Simulation summary

compound	symmetry	case	theory	remark	result	observed
(11-20) CaScCu2Ge2 surface	P-3m1	6.3 Å film	r²SCAN+SOC	doubtful: it includes the strain energy of another functional's geometry	surface formation energy 1.44 J m-2	-
(100) Fe4Pt4Ni surface	I4/mmm	4.0 Å film	EAM (force field)	-	surface formation energy 3.01 J m-2	-
RbCoCl3	P63/mmc	-	hybrid DFT (HSE06)	-	largest atomic spin magnetic moment 2.664 μ_B	ordered moment 3.19 μB (for Co, 1.5 K, neutron powder diffraction)
ordered KI0.5Br1.5	C2/m	-	DFT-PBEsol	doubtful	length of lattice vector c 12.47 angstrom; conventional unit-cell parameter β 110.2 degrees	-
CuBC4N4	P-43m	substitutional rhenium on the copper site, 1 in 4	hybrid DFT (HSE06)	-	theoretical maximum gap around the Fermi energy 1.092 eV; theoretical energy gap between occupied and unoccupied states 0.291 eV; net spin magnetic moment per cell 2 μ_B; largest atomic spin magnetic moment 0.969 μ_B	-
BaSr8Ca4	I4/m	(100) surface, 14.8 Å film	HSE03	-	theoretical electronic band gap 0.00 eV	-
Ag6NiRh2Au3	Cmmm	-	AM05	doubtful: it includes the strain energy of another functional's geometry	formation energy referenced to the P4/mmm phases of Ag2NiAu and Ag2RhAu 7.366 meV/atom	-
(001) Ni8Al surface	I4/mmm	3.5 Å film	DFT-PBEsol	-	average nearest-neighbor distance ⟨dNN⟩ 2.375 angstrom; film thickness t from the outermost nuclear positions 1.934 angstrom; minimum distance between any two atoms 2.362 angstrom	-
TiCoNiGa	F-43m	-	DFT-PBEsol	-	electronic DOS in a window of about ±0.2 eV centered on the Fermi energy 0.924 states/eV per atom; mean Fermi velocity ⟨vF⟩ 2.505 10⁵ m/s; degree of spin polarisation around EF -4.00 %; G_VRH 54.79 GPa; polycrystalline Young's modulus (Hill) 150.3 GPa; elastic stiffness coefficient c11 219.0 GPa	-
CrHfCN	P4/mmm	substitutional phosphorus on the carbon site, 1 in 8	DFT (r2SCAN)	-	electronic DOS in a window of about ±0.4 eV centered on the Fermi energy 0.173 states/eV per atom; net spin magnetic moment per cell 0.000 μ_B; largest atomic spin magnetic moment 2.751 μ_B	-
(100) Ruddlesden–Popper NaPrTiO4 surface	-	7.4 Å film	DFT (r2SCAN)	-	magnetization M 0.29 μ_B/atom	-
Y3Cu2Ga9	C2/m	Sn substituting for Ga (6-fold site), 1 in 18	r²SCAN+D3(BJ)-ATM	-	substitutional energy 0.53 eV	-
(101) AgBiF4 surface	P4/mmm	6.5 Å film	hybrid DFT (HSE06)	-	average nearest-neighbor distance ⟨dNN⟩ 2.313 angstrom; film thickness t from the outermost nuclear positions 4.835 angstrom; minimum distance between any two atoms 2.198 angstrom	-
Hf6Zr2CN7	Pmmm	-	DFT (r2SCAN)	-	electronic DOS in a window of about ±0.4 eV centered on the Fermi energy 0.267 states/eV per atom	-
GaAl6P7	R3	neutral interstitial copper, 28-atom cell, from the pure elements	vdW-DF2	-	energy of formation 2.72 eV	-
ordered Cs0.5Rb0.5InBr2	C2	-	WC	doubtful: it includes the strain energy of another functional's geometry	formation energy referenced to the C2/c phases of CsInBr2 and RbInBr2 4.073 meV/atom	-